Computed values

triclinic KHg$_2$VBr$_8$ [P$\bar{1}$]
functional: r2SCAN+rVV10
V–Br nearest-neighbor distance: 2.48 Å
Hg–Br nearest-neighbor distance: 2.55 Å
K–Br nearest-neighbor distance: 3.17 Å

orthorhombic SrInAs [Pnma]
functional: r2SCAN+rVV10
modulus of rigidity: 24.1 GPa
Young's modulus: 60.9 GPa
negative ratio of transverse to axial strain: 0.27
mass density: 5.31 g cm⁻³
bulk modulus B: 43.0 GPa
A$_U$: 0.17

RbK2LuV2O8 [P-3m1]
functional: r2SCAN shifted to the HSE06 gap
lowest photon energy with direct absorption coefficient α$_{dir}$ ≥ 1 μm⁻¹: 5.12 eV
theoretical absorption edge offset above E$_g$: 0.12 eV
lowest photon energy with direct absorption coefficient α$_{dir}$ ≥ 10 μm⁻¹: 5.34 eV
α$_{dir}$(589 nm): 0.00 per μm
ideal solar cell efficiency for a 0.5 μm thick absorber with direct absorption only: 0.0 %

monoclinic C$_{13}$H$_{19}$ClO$_4$ [P2$_1$]
functional: r2SCAN+rVV10
occupation n_2p per C atom: 2.8
occupied C 2p band center relative to the valence band maximum: -4.67 eV
occupation n_1s per H atom: 0.7
occupied H 1s band center relative to the valence band maximum: -4.78 eV
occupation n_2p per O atom: 4.5
occupied O 2p band center relative to the valence band maximum: -3.31 eV

monoclinic C$_2$H$_5$N$_4$O$_3$PZn [C2/c]
functional: r2SCAN+rVV10
E$_{hull}$: 122 meV per atom
cohesive energy per atom: 4.51 eV per atom
mass density: 2.26 g cm⁻³

rhombohedral HfPd$_3$ [R$\bar{3}$m]
functional: r2SCAN
worst-axis resistivity scaling figure of merit ρ$_0$ × λ: 34.8 ×10⁻¹⁶ Ω m²

cubic CoPt$_6$Cu [Fm$\bar{3}$m]
functional: r2SCAN
magnetization: 0.30 T
electron spin polarisation at ε$_F$: 10 %
measured: CoPt6Cu (alloy, Pm-3m): saturation moment per atom = 0.35 μB (5 K, SQUID magnetization at 5 T)

monoclinic Sc$_2$Co$_2$Ga$_3$ [C2/m]
functional: r2SCAN
remark: metallic, and in good metals electrons carry most of the heat
Pugh's ductility index (B/G): 2.01
longitudinal acoustic velocity: 5.39 km s⁻¹
shear wave velocity: 2.95 km s⁻¹
average sound velocity: 3.29 km s⁻¹
Debye temperature θ$_D$: 394 K
minimum lattice thermal conductivity κ$_{min}$: 1.0 W/(m·K)

monoclinic RbGeVTe$_3$ [P2$_1$/m]
functional: r2SCAN+rVV10
mean Bader atomic volume of rubidium: 29.1 Å3
mean Bader atomic volume of germanium: 20.6 Å3
mean Bader atomic volume of vanadium: 12.3 Å3
mean Bader atomic volume of tellurium: 41.2 Å3

Nb2Co5ZnB2 [P4/mbm]
functional: r2SCAN
principal component of the electric field gradient at the niobium site: 5.19 ×10²¹ V/m²
η$_Q$(Nb): 0.32
magnitude of the Nb quadrupole coupling constant: 40.2 MHz
highest Nb NQR frequency: 6.64 MHz
principal component of the electric field gradient at the zinc site: 2.18 ×10²¹ V/m²
η$_Q$(Zn): 0.00

HfSbTe [Immm]
functional: r2SCAN+rVV10
incompressibility: 85 GPa

Cs3NbF6 [P-1]
functional: r2SCAN
theoretical minimum direct energy gap: 0.89 eV

orthorhombic Fr$_2$CoO$_3$ [Cmcm]
functional: r2SCAN+U
b-axis hole effective mass: 7.8 m₀
hole effective mass along the a axis: 14 m₀
hole effective mass along c: 15 m₀

tetragonal NiRh$_3$Pt$_4$ [I4/mmm]
functional: r2SCAN
Ni spin moment magnitude (with SOC): 1.02 Bohr magnetons
Pt spin moment magnitude (with SOC): 0.30 Bohr magnetons
spin contribution to the total magnetic moment with SOC: 4.09 μB per formula unit

triclinic C$_{22}$H$_{20}$CoN$_6$O$_{10}$ [P$\bar{1}$]
functional: r2SCAN+rVV10
E$_{hull}$: 177 meV per atom
cohesive energy per atom: 5.13 eV per atom
mass density: 1.79 g cm⁻³

monoclinic Ca$_2$FeTaO$_6$ [P2$_1$/m]
functional: r2SCAN+U
n-type DOS effective mass: 6.6 m₀
N$_C$ (300 K): 4.2e+20 cm^-3
energy of the next same-spin conduction band above the lowest conduction band: 0.00 eV
hole mass: 1.9 m₀
DOS effective mass m*$_{DOS}$ (holes): 4.2 m₀
N$_v$ at room temperature: 2.1e+20 cm^-3

rhombohedral PbBi$_2$Te$_2$Se$_2$ [R$\bar{3}$m]
functional: r2SCAN+rVV10
occupation n_6s per Pb atom: 1.9
occupied Pb 6s band center relative to the valence band maximum: -7.54 eV
occupation n_6p per Pb atom: 1.6
occupation n_6s per Bi atom: 2.0
occupied Bi 6s band center relative to the valence band maximum: -10.70 eV
occupation n_6p per Bi atom: 2.5

tetragonal Ir$_8$Cu [I4/mmm]
functional: r2SCAN
unscreened plasma frequency: 4.70 eV
square root of the mean-square Fermi velocity: 3.53 ×10⁵ m/s
λ × ρ$_0$: 8.46 ×10⁻¹⁶ Ω m²
smallest intraband plasma frequency: 4.59 eV
max. plasma freq.: 4.91 eV
product of resistivity and electron mean free path along the most favourable axis: 7.59 ×10⁻¹⁶ Ω m²

orthorhombic SrPtAgAl$_5$ [Imm2]
functional: r2SCAN
incompressibility: 85 GPa

trigonal RhSF [P3m1]
functional: r2SCAN+rVV10
occupation n_4d per Rh atom: 7.7
occupied Rh 4d band center relative to the valence band maximum: -2.60 eV
occupation n_3p per S atom: 4.0
occupied S 3p band center relative to the valence band maximum: -4.17 eV
occupation n_2p per F atom: 5.6
occupied F 2p band center relative to the valence band maximum: -5.05 eV

triclinic C$_4$H$_7$NO$_6$P$_2$S$_2$ [P$\bar{1}$]
functional: r2SCAN+rVV10
splitting of the top two valence bands: 0.25 eV

orthorhombic ordered Hf$_{0.5}$Zr$_{0.5}$Ge [Pmc2$_1$]
functional: r2SCAN
unscreened plasma frequency: 2.40 eV
square root of the mean-square Fermi velocity: 5.00 ×10⁵ m/s
λ × ρ$_0$: 44.8 ×10⁻¹⁶ Ω m²
smallest intraband plasma frequency: 2.34 eV
max. plasma freq.: 2.46 eV
product of resistivity and electron mean free path along the most favourable axis: 43.6 ×10⁻¹⁶ Ω m²

LiAcMgPt2 [I-4m2]
functional: r2SCAN
mean Bader atomic volume of lithium: 3.5 Å3
mean Bader atomic volume of actinium: 24.5 Å3
mean Bader atomic volume of magnesium: 7.1 Å3
mean Bader atomic volume of platinum: 35.3 Å3

CsLiUTe3 [Cmcm]
functional: r2SCAN+rVV10
mean atomic volume: 36.0 Å^3/atom